{"formula": "trigonal K2SiH6(11-20) slab", "case": "t_film = 5.3 Å", "xc": "HSE", "calculated minimum direct energy gap [eV]": 2.440}
{"formula": "CrTi2Te4", "sg": "C2/m", "case": "(110) surface, 3.6 Å film", "xc": "HISS", "maximum site-projected spin moment [μ_B]": 3.991}
{"formula": "Fe3O4", "sg": "Amm2", "experiment": "Fe3O4 (Fd-3m): ordered moment = 3.7 μB (powder, for Fe, 298 K, B (octahedral) site, room temperature uncertain)", "xc": "v2-sregTM", "N(E) within ~0.4 eV of E_F [states/eV per atom]": 0.394, "maximum site-projected spin moment [μ_B]": 3.722}
{"formula": "Ca6PtO8", "sg": "Fm-3m", "case": "neutral interstitial Li, supercell of 30 atoms", "xc": "MS0", "optical absorption threshold at 10 per micron [eV]": 2.078, "reflectivity at 589 nm [%]": 21.44, "n(589 nm)": 2.573, "589 nm extinction coefficient": 0.578, "n(193 nm)": 1.861, "193 nm extinction coefficient": 1.342}
{"formula": "Mn5FeGeGa", "sg": "Amm2", "xc": "r²SCAN", "magnetic moment [μB/atom]": 1.55}
{"formula": "Co2Si", "sg": "Pnma", "case": "Ni-on-Si substitution, sublattice concentration 1/8", "xc": "r²SCAN", "lattice parameter a [angstrom]": 4.833, "b-axis length [angstrom]": 3.719, "lattice parameter c [angstrom]": 7.027, "mean dopant-site bond length (CN = 10) [angstrom]": 2.400, "relative variation of the volume per atom [%]": 0.840}
{"formula": "CsCuAs(010) slab", "sg": "C2/m", "case": "t_film = 6.2 Å", "xc": "r²SCAN", "ionization energy [eV]": 3.06}
{"formula": "CrRh2", "sg": "P-62m", "case": "(10-10) surface, 6.1 Å film", "xc": "GGA-PBEsol", "magnetic moment [μB/atom]": 0.47}
{"formula": "CdFeC2O6", "sg": "R-3", "case": "B-on-C substitution, sublattice concentration 1/8", "xc": "r²SCAN", "lattice parameter a [angstrom]": 4.823, "lattice parameter c [angstrom]": 15.60, "mean dopant-site bond length (CN = 3) [angstrom]": 1.379, "relative variation of the volume per atom [%]": -0.676}
{"formula": "Nb3SnS6", "sg": "P6_322", "case": "Sb-on-Nb substitution (site 2 of 2), sublattice concentration 1/12", "xc": "SG4", "remark": "doubtful: it includes the strain energy of another functional's geometry", "energy of substitution [eV]": 4.89}
{"formula": "GeSi3C3Sn", "sg": "Pm", "case": "neutral antisite Sn on the Ge sublattice, 32-site supercell, all Δμ = 0 relative to the elemental phases", "xc": "MS2", "remark": "doubtful: it includes the strain energy of another functional's geometry", "defect formation enthalpy ΔH_f [eV]": 1.99}
{"formula": "VMn2Se3", "sg": "Pm", "case": "Os substituting for Mn (8-fold site), 1 in 8", "xc": "HSE", "calculated widest band gap in the vicinity of the Fermi level [eV]": 0.467, "calculated energy separation between the highest filled and lowest empty states [eV]": 0.467, "total spin moment m_s of the cell [μ_B]": 3, "maximum site-projected spin moment [μ_B]": 4.093}
{"formula": "Ta3W12Mo", "sg": "C2/m", "case": "Zr-on-W substitution (site 5 of 6), sublattice concentration 1/36", "xc": "r²SCAN", "remark": "doubtful", "energy of substitution [eV]": 0.88}
{"formula": "CaFe2SiP", "sg": "I4mm", "case": "(100) surface, 5.8 Å film", "xc": "WC", "remark": "doubtful: it includes the strain energy of another functional's geometry", "surface energy per unit area [J m-2]": 2.07}
{"formula": "CuIn", "case": "(10-10)-oriented film, film thickness ~11 Å", "xc": "optB86b-vdW", "electron work function [eV]": 4.48}
{"formula": "WMoSe4", "sg": "R3m", "case": "neutral Se monovacancy (site 1 of 4), supercell of 24 atoms", "experiment": "Mo0.5W0.5Se2 (monolayer, P63/mmc): optical gap = 1.65 eV (monolayer, 12 K, photoluminescence)", "xc": "HSE", "calculated widest band gap in the vicinity of the Fermi level [eV]": 1.051, "calculated energy separation between the highest filled and lowest empty states [eV]": 1.051}
{"formula": "LaCoSb2(101) slab", "sg": "P4/nmm", "case": "t_film = 11.9 Å", "xc": "HSE03", "magnetic moment [μB/atom]": 0.46}
{"formula": "LaAg3Al2", "sg": "P6/mmm", "case": "Zn-on-Al substitution, sublattice concentration 1/12", "xc": "BLYP", "N(E) within ~0.4 eV of E_F [states/eV per atom]": 0.587}
{"formula": "In3Al2PSb4(010) slab", "sg": "Cm", "case": "t_film = 4.4 Å", "xc": "HSE", "calculated minimum direct energy gap [eV]": 2.017}
{"formula": "MgLa2NbO6", "sg": "R-3", "case": "N-on-O substitution, sublattice concentration 1/18", "xc": "SevenNet-0 (machine-learned potential)", "energy of substitution [eV]": 2.06}
{"formula": "MnFe3Ni2", "sg": "C2/m", "case": "(001) surface, 15.6 Å film", "xc": "GGA-PBEsol", "remark": "doubtful", "mean NN distance [angstrom]": 2.441, "extent of the slab's atomic coordinates along the surface normal [angstrom]": 14.18, "shortest interatomic contact [angstrom]": 2.424}
{"formula": "CuAlTe2", "sg": "Pm", "case": "freestanding sheet, 1 monolayer", "xc": "PET-MAD-S 1.6+D3(BJ) (machine-learned potential)", "formation energy [eV/atom]": -0.27}
{"formula": "Sc5PdGa4", "sg": "P4/mmm", "xc": "HSE", "N(E) within ~0.2 eV of E_F [states/eV per atom]": 0.299}
{"formula": "D022 NbAl3", "xc": "r2SCAN+D3(BJ)", "N(E) within ~0.4 eV of E_F [states/eV per atom]": 0.160}